Crystal	Symmetry	Case	Functional	Remark	Result	experiment
In₂CN₂O₂	P6₃/mmc	-	DD-r2SCANH	-	computed minimum direct band gap 4.096 eV	-
Nb₂Re₂S₇Te	Pm	+1.5% uniaxial strain along [010]	HSE06+D3	-	computed minimum direct band gap 1.557 eV; elastic strain energy 3.071 meV atom⁻¹; stress along the uniaxial loading direction (positive for tension) 2.967 GPa	-
wurtz-stannite Ag₂CdGeS₄	-	-	LAK	-	computed minimum direct band gap 1.412 eV	Ag2CdGeS4 (orthorhombic, Pna2_1, Pna21): band gap = 2.32 eV
Sc2GeO4	R-3m	at 4.5 GPa	HSE	-	computed minimum direct band gap 3.193 eV	-
KCd₂BO₃F₂	R32	-	GGA-PBEsol	-	computed minimum direct band gap 2.968 eV	-
monoclinic Ba₂BiTaO₆	-	+0.75% uniaxial strain along [001]	HSE	-	computed minimum direct band gap 3.534 eV; median of the optical transition energies 8.536 eV; elastic strain energy 0.400 meV atom⁻¹; stress along the uniaxial loading direction (positive for tension) 1.305 GPa	Ba2BiTaO6 (R-3): band gap = 3.2 eV (film, 40 nm, optical absorption)
SnGeO₄	Cmmm	+2.4% biaxial strain in the (100) plane	GW (G0W0 from HSE06)	-	computed minimum direct band gap 3.207 eV	-
CZGeS	Ama2	-3% biaxial strain in the (001) plane	M06	doubtful: the result may owe much to the strain of another method's geometry	computed minimum direct band gap 2.162 eV; median of the optical transition energies 7.070 eV	unstrained Cu2ZnGeS4 (Pmn21): smallest direct gap = 2.38 eV (300 K, electrolyte electroreflectance)
Ga3Se2S	P3m1	+1.5% biaxial strain in the (0001) plane	HSE06+D3	-	computed minimum direct band gap 1.584 eV; directional harmonic mean hole mass ⟨1/m_h*⟩⁻¹ 0.404 m₀; elastic strain energy 3.913 meV atom⁻¹; average of the two in-plane principal stresses (tension taken as positive) 1.825 GPa	-
Sn5SSe3Te	I4mm	-	r²SCAN	-	computed minimum direct band gap 0.235 eV	-
CAuClSe	Cmcm	-1.5% biaxial strain in the (010) plane, other dimensions held	r2SCAN0	-	computed minimum direct band gap 3.860 eV	-
In₄Ga₂Se₅S	P3m1	-1.2% uniaxial strain along [1-100]	HSE06+D3	-	computed minimum direct band gap 1.436 eV	-
MgBeSi₂As₄	I-4	-2% biaxial strain in the (001) plane	MN15	-	computed minimum direct band gap 3.005 eV; elastic strain energy 6.175 meV atom⁻¹; average of the two in-plane principal stresses (tension taken as positive) -2.309 GPa	-
Sn2SeSO10	C2	at 6 GPa	HSE	-	computed minimum direct band gap 4.603 eV	-
Hf3PtS8	P-3m1	-	vdW-DF-cx	-	computed minimum direct band gap 1.438 eV	-
tetradymite-type Sb2SeTe2	R-3m	-	HSE06+D3(BJ)	-	computed minimum direct band gap 0.297 eV	band gap = 0.34 eV (296 K, optical transmission)
C₁₈H₄F₄N₄S₄	P-1	at 2 GPa	r2SCAN+rVV10	-	computed minimum direct band gap 1.437 eV	-
boron nitride	F-43m	-	GW (G0W0 from PBE)	-	computed minimum direct band gap 11.00 eV	BN (hexagonal (layered), P63/mmc): smallest direct gap = 6.42 eV (film, 300 K, photocurrent excitation spectroscopy)
Ca2NiN2	C2/m	-	HSE	doubtful	computed minimum direct band gap 0.663 eV	-
SrAg2C2O6	P-3	-	DD-r2SCANH	-	computed minimum direct band gap 6.290 eV	-
aluminium nitride	F-43m	at 9 GPa	LAK	-	computed minimum direct band gap 5.655 eV	AlN (F-43m): smallest direct gap = 5.93 eV (film, spectroscopic ellipsometry)
ZnSnSe₃	R-3	-	HSE	doubtful: it relaxed to a cell whose proportions differ from the given one's by over 8%	computed minimum direct band gap 1.356 eV; directional harmonic mean hole mass ⟨1/m_h*⟩⁻¹ 0.415 m₀	-
Cu₄Cd₂SnSiS₂Se₆	Cm	+3% uniaxial strain along [001]	r2SCAN0	-	computed minimum direct band gap 2.019 eV	-
In₂AlP₂As	Cm	on the lattice of In2GaP2As	evGW0@r2SCAN	-	computed minimum direct band gap 1.808 eV	-
Zn₄P₆N₁₂S	I-43m	-	HSE	-	computed minimum direct band gap 5.939 eV	-
C2H4O2SSe	Pc	-2% uniaxial strain along [010]	DD-PBE0	-	computed minimum direct band gap 6.263 eV	-
Ca₂CdPBi	Cmc2₁	-1.5% uniaxial strain along [100]	r2SCANh	-	computed minimum direct band gap 0.916 eV	-
C4H12I4N2	P-1	at 3 GPa	GLLB-SC	-	computed minimum direct band gap 3.056 eV	-
anti-La2O3-type trimagnesium dinitride	-	-	HSE	-	computed minimum direct band gap 2.837 eV; median of the optical transition energies 7.771 eV	Mg3N2 (Ia-3): band gap = 2.8 eV
Pb₃Hg₄STe₆	R3m	-	LDA	doubtful: the gap is so narrow that the bands may be crossed or inverted	computed minimum direct band gap 0.142 eV	-
CH7N7O4	Pc	at 2 GPa	rVV10	-	computed minimum direct band gap 1.854 eV	-
Cs₃KRb₂Se₆	Imm2	-	B1WC	-	computed minimum direct band gap 2.574 eV	-